Compound & Space group & System & Theory & Remark & Result & experimental value \\
\hline
cubic Na$_{3}$VTe$_{4}$ & I$\bar{4}$3m & - & GW (G0W0 from r²SCAN) & - & theoretical band gap 1.11 eV & - \\
Co2Sn3 & P-4c2 & -2% biaxial strain in the (001) plane & GGA-PBEsol & - & strain normal to the (001) plane 2.042 % & - \\
tetragonal Mn$_{7}$Os & I4/mmm & - & SevenNet-0 (machine-learned potential) & - & elastic constant C44 107.0 GPa; Poisson's ratio (Hill average) 0.397; longitudinal speed of sound in a polycrystal 5.369 km/s; transverse speed of sound in a polycrystal 2.223 km/s; elastic Debye temperature 334.4 K & - \\
Mg2Cd4Se2S3Te & Cm & - & HSE06 & - & theoretical band gap 1.82 eV & - \\
monoclinic Ga$_{5}$P$_{3}$As$_{2}$ & C2 & under biaxial strain of -2% in the (010) plane & r²SCAN & - & lattice constant a 12.13 Å; lattice constant b 5.626 Å; lattice constant c 8.575 Å; density 4.745 g/cm³; mean distance to the nearest neighbour 2.361 Å; shortest distance from P to its first shell of neighbours 2.345 Å & - \\
ZrTaC2 & P-3m1 & - & HSE06 & - & theoretical band gap 0.00 eV & - \\
triclinic C$_{11}$H$_{13}$ClN$_{2}$O & P$\bar{1}$ & +1% [100] uniaxial strain & HSE06+D3 & - & volume 9.6 Å³ per atom & unstrained C11H13ClN2O (P-1): volume = 9.93 Å³/atom (296 K, diffraction) \\
BaCa2Zn11 & Immm & - & r²SCAN & - & volume 18.9 Å³ per atom & - \\
C2H6Br2SSe & P21/c & - & GW (G0W0 from r²SCAN) & - & theoretical smallest direct gap 4.218 eV & - \\
Sn3Si6C & Imm2 & - & HSE06 & doubtful: the k-mesh, or the interpolation on it, may be too coarse & density of states within about 0.2 eV of the Fermi level 0.081 states/eV per atom & - \\
orthorhombic Fe$_{3}$Ir$_{2}$PdNi$_{6}$ & Pmm2 & under biaxial strain of -1.2% in the (001) plane & SevenNet-l3i5 (machine-learned potential) & - & energy relative to the unstrained cell 2.617 meV/atom; mean in-plane stress, positive in tension -2.910 GPa & - \\
monoclinic In$_{2}$MnHf$_{2}$S$_{6}$ & C2/m & - & HSE06 & - & largest spin moment on one atom 4.425 μB & - \\
AgCuS & Cmcm & -1% biaxial strain in the (001) plane & GGA-PBEsol & - & energy relative to the unstrained cell 1.997 meV/atom; mean in-plane stress, positive in tension -1.749 GPa & - \\
Ta5Ga6 & Cmmm & - & r²SCAN & - & volume 16.2 Å³ per atom & - \\
monoclinic InScGe$_{2}$O$_{7}$ & C2 & - & MS1 & - & hole mass (harmonic mean over directions) 1.594 m_e & - \\
rhombohedral PbBi$_{2}$HfO$_{6}$ & R3 & - & GGA-PBEsol & - & static dielectric constant 43.0 & - \\